Calculated properties

- Si₂C₃ (No. 160), at a pressure of 3 GPa: DFT-LDA average DOS within approximately ±0.2 eV of the Fermi level 0.154 states/eV per atom
- TiN (No. 216): DFT-LDA average DOS within approximately ±0.2 eV of the Fermi level 0.429 states/eV per atom, ⟨vF⟩ 5.108 10⁵ m/s
- MoPt2-type VNi₂, -1.5% (100) biaxial strain, out-of-plane dimension fixed: DFT-LDA (remark: doubtful: the average over energy may be far from the value at the Fermi level itself, and can even change the other way) average DOS within approximately ±0.2 eV of the Fermi level 0.803 states/eV per atom
- IrPt₂NiSi₂ (No. 166), at a pressure of 8 GPa: revPBE average DOS within approximately ±0.2 eV of the Fermi level 0.655 states/eV per atom
- Pb₂FeBiO₆ (No. 225), at a pressure of 7.5 GPa: DFT (PBE) (remark: not the ground state) average DOS within approximately ±0.2 eV of the Fermi level 0.249 states/eV per atom, electron spin polarization in an energy window around EF -79.49 %, maximum local spin moment 2.180 μ_B
- Sn₆PbSi₃ (No. 8), at the lattice parameters of Sn₆GeSi₃: revPBE average DOS within approximately ±0.2 eV of the Fermi level 0.020 states/eV per atom
- NbFeCoSi (No. 216), -3% axial strain in the [110] direction: DFT (PBEsol) average DOS within approximately ±0.2 eV of the Fermi level 0.331 states/eV per atom, ⟨vF⟩ 2.471 10⁵ m/s, electron spin polarization in an energy window around EF 76.11 %, maximum local spin moment 1.082 μ_B, strain-induced change in total energy 7.969 meV/atom, uniaxial tensile stress (negative in compression) -6.721 GPa
- WC-type MoN (No. 187), +0.8% isotropic strain within the (0001) plane: r2SCAN meta-GGA average DOS within approximately ±0.2 eV of the Fermi level 0.538 states/eV per atom, ⟨vF⟩ 6.353 10⁵ m/s, strain-induced change in total energy 2.600 meV/atom, half-trace of the in-plane stress tensor (compression negative) 5.174 GPa
- D03 Fe₃Al: r2SCAN meta-GGA average DOS within approximately ±0.2 eV of the Fermi level 0.932 states/eV per atom, ⟨vF⟩ 3.098 10⁵ m/s, electron spin polarization in an energy window around EF -63.32 %, maximum local spin moment 2.599 μ_B; vs experiment: ordered moment = 1.46 μB (D03, for Fe, 298 K, A site, neutron diffraction)
- LaIrP (No. 109): optB88-vdW average DOS within approximately ±0.2 eV of the Fermi level 0.624 states/eV per atom
- GeZrN2 (P4/mmm): DFT (PBEsol) average DOS within approximately ±0.2 eV of the Fermi level 0.392 states/eV per atom, ⟨vF⟩ 7.016 10⁵ m/s, G_Hill 82.44 GPa, E_Hill 217.3 GPa, stiffness matrix element C11 346.4 GPa, stiffness matrix element C12 144.8 GPa
- HfZrBi₂Br₂, free-standing 2D crystal: DFT (PBEsol) average DOS within approximately ±0.2 eV of the Fermi level 0.521 states/eV per atom
- Mo₆PtAl (No. 200), +2% axial strain in the [001] direction: r2SCAN meta-GGA (remark: doubtful) average DOS within approximately ±0.2 eV of the Fermi level 0.565 states/eV per atom
- CuCd₂GaS₄ (No. 8), at the lattice parameters of CuCd₂GaSe₄: WC average DOS within approximately ±0.2 eV of the Fermi level 0.025 states/eV per atom
- In₄GaSbAs₄ (No. 107): DFT-LDA (remark: doubtful: it relaxed to a cell whose proportions differ from the given one's by over 8%) average DOS within approximately ±0.2 eV of the Fermi level 0.551 states/eV per atom
- MoRe3 (P-6m2): revPBE average DOS within approximately ±0.2 eV of the Fermi level 1.012 states/eV per atom, ⟨vF⟩ 4.052 10⁵ m/s
- MnTiS₂Br₂ (No. 25): rev-vdW-DF2 average DOS within approximately ±0.2 eV of the Fermi level 0.625 states/eV per atom, electron spin polarization in an energy window around EF -7.94 %, maximum local spin moment 3.663 μ_B
- MnFeCoNi5 (Pmmm): r2SCAN meta-GGA average DOS within approximately ±0.2 eV of the Fermi level 0.450 states/eV per atom, electron spin polarization in an energy window around EF -36.09 %, maximum local spin moment 3.482 μ_B
- CuSnO2 (P4mm), +1.5% biaxial strain in the (001) plane: rev-vdW-DF2 (remark: doubtful) average DOS within approximately ±0.2 eV of the Fermi level 0.478 states/eV per atom, ⟨vF⟩ 3.075 10⁵ m/s
- NbOTe (Cmmm): DFT (PBEsol) average DOS within approximately ±0.2 eV of the Fermi level 0.717 states/eV per atom
- TaInS₂ (No. 187), +0.5% axial strain in the [11̄00] direction: r²SCAN+SOC average DOS within approximately ±0.2 eV of the Fermi level 0.303 states/eV per atom, ⟨vF⟩ 5.323 10⁵ m/s
- WMoP2Br2 (P-6m2), at 2 GPa: r²SCAN+rVV10 average DOS within approximately ±0.2 eV of the Fermi level 0.868 states/eV per atom
- Mg₂PtAg (No. 123): WC average DOS within approximately ±0.2 eV of the Fermi level 0.331 states/eV per atom, ⟨vF⟩ 7.946 10⁵ m/s
- ZrTe₂ (No. 164), at a pressure of 3 GPa: DFT-LDA average DOS within approximately ±0.2 eV of the Fermi level 0.369 states/eV per atom, ⟨vF⟩ 5.762 10⁵ m/s, G_Hill 32.74 GPa, E_Hill 81.70 GPa, stiffness matrix element C11 100.5 GPa, stiffness matrix element C12 27.76 GPa
- AuGaO₂ (No. 99): rev-vdW-DF2 (remark: doubtful) average DOS within approximately ±0.2 eV of the Fermi level 0.333 states/eV per atom
- RbN₂ (No. 139): DFT (PBE) average DOS within approximately ±0.2 eV of the Fermi level 0.776 states/eV per atom, ⟨vF⟩ 2.890 10⁵ m/s, stiffness matrix element C11 25.17 GPa, stiffness matrix element C12 25.89 GPa, stiffness matrix element C13 1.48 GPa, stiffness matrix element C33 85.00 GPa
- NiGa₂Se₄ (No. 121), -0.5% isotropic strain within the (001) plane: DFT (PBE) average DOS within approximately ±0.2 eV of the Fermi level 0.608 states/eV per atom, electron spin polarization in an energy window around EF -61.06 %, maximum local spin moment 1.065 μ_B, strain-induced change in total energy 0.247 meV/atom, half-trace of the in-plane stress tensor (compression negative) -0.291 GPa
- 2H-VSe₂: DFT-LDA average DOS within approximately ±0.2 eV of the Fermi level 0.782 states/eV per atom, electron spin polarization in an energy window around EF -17.47 %, maximum local spin moment 0.483 μ_B
- Cr₄GaAlC₂ (No. 187): SCAN average DOS within approximately ±0.2 eV of the Fermi level 0.672 states/eV per atom
- RuCoNi₂Al₄ (No. 166), -1.6% isotropic strain within the (0001) plane: DFT-LDA average DOS within approximately ±0.2 eV of the Fermi level 0.658 states/eV per atom, maximum local spin moment 0.001 μ_B
- ReSeTe, free-standing 2D crystal: DFT (PBE) average DOS within approximately ±0.2 eV of the Fermi level 0.853 states/eV per atom, average in-plane Young's modulus Y2D 3.94 N/m
- B2 RhAl, at a pressure of 3 GPa: r2SCAN meta-GGA average DOS within approximately ±0.2 eV of the Fermi level 0.234 states/eV per atom, ⟨vF⟩ 6.246 10⁵ m/s, melting point 2830 K; vs experiment: RhAl (Pm-3m) at ambient pressure: melting point = 2333 K (phase-diagram study by thermal analysis)